{"compound": "MgSiP2", "space_group": "Pna21", "system": "(010) surface, 8.1 Å film", "method": "HSE06@PBE", "ionization potential (IP) [eV]": 6.09}
{"compound": "In₂PAs", "space_group": "R3m, #160", "system": "(112̄0) surface plane, 6.3 Å film", "method": "PBE+D3(BJ)", "ionization potential (IP) [eV]": 4.98}
{"compound": "GaS", "space_group": "R3̄m, #166", "system": "nanosheet, 4 layers", "method": "PBE+D3(BJ)", "ionization potential (IP) [eV]": 5.67, "experimental value": "GaS (P63/mmc): ionisation energy 6.5 eV"}
{"compound": "wurtzite CdTe", "system": "(101̄0) surface plane, 11.8 Å film", "method": "HSE06@PBE", "ionization potential (IP) [eV]": 5.60, "experimental value": "CdTe (F-43m): ionisation energy 5.7 eV"}
{"compound": "Y₂ScAlO₆", "space_group": "P6̄m2, #187", "system": "(112̄0) surface plane, 5.3 Å film", "method": "WC", "ionization potential (IP) [eV]": 4.72}
{"compound": "beta-GaSe", "space_group": "P6₃/mmc, #194", "system": "nanosheet, 1 layer", "method": "MS2", "ionization potential (IP) [eV]": 6.07, "experimental value": "GaSe (P-6m2): ionisation energy 5.4 eV (ultraviolet photoemission in ultrahigh vacuum)"}
{"compound": "CsTlClI", "space_group": "P4mm, #99", "system": "(110) surface plane, 7.0 Å film", "method": "HSE06@PBE", "ionization potential (IP) [eV]": 5.53}
{"compound": "low quartz (SiO₂)", "system": "(0001) surface plane, 5.5 Å film", "method": "LDA", "ionization potential (IP) [eV]": 8.51, "experimental value": "SiO2 (amorphous): ionisation energy 9.4 eV"}